Computed values

At the r2SCAN+D4 level, AgGaSeTe [R3m] (on the lattice of InGaSeTe) shows a density of states N(E) averaged over approximately E_F ± 0.2 eV of 0.732 states/eV per atom and a ⟨v_F⟩ of 4.167 10⁵ m/s.
According to PBE+D3(BJ), trigonal ordered MoS₀.₅SeTe₀.₅ [P3m1] ((0001) biaxial strain, ε = -0.75%) has an electron band mass of 0.53 m_e.
According to optB88-vdW, monoclinic ordered TiVSi₁.₅Ge₀.₅ [Pm] (uniaxial strain ∥ [100]: +2.4%) has a density of states N(E) averaged over approximately E_F ± 0.2 eV of 0.707 states/eV per atom.
According to PW91, orthorhombic Ba₂ZnBi₂ [Ibam] ((010) biaxial strain, ε = -1.5%) (remark: doubtful: the gap is so narrow that the bands may be crossed or inverted) has a computed bandgap energy of 0.10 eV.
According to MACE-MPA-0 (machine-learned potential), orthorhombic TiCoNi₂Al₂ [Amm2] (uniaxial strain ∥ [010]: -1.6%) has an E(ε) − E(0) of 1.575 meV/atom and a σ_uniaxial (tensile > 0) of -2.366 GPa.
At the GW (G0W0 from LDA) level, 2H-WSe2 [P63/mmc] (+2% biaxial strain in the (0001) plane, other dimensions held) (remark: doubtful) shows a computed bandgap energy of 0.43 eV. In experiments on unstrained WSe2 (2H, P63/mmc), the band gap is 1.2 eV.
According to SevenNet-l3i5 (machine-learned potential), monoclinic NaLiTiCoO₄ [Cm] (+1.5% shear, axes [001] and [010]) has an E(ε) − E(0) of 0.215 meV/atom and a shear stress τ of 0.645 GPa.
According to HSE06@PBE, W3MoTe8 [P-6m2] (+3% biaxial strain in the (0001) plane, other dimensions held) has a computed bandgap energy of 0.99 eV.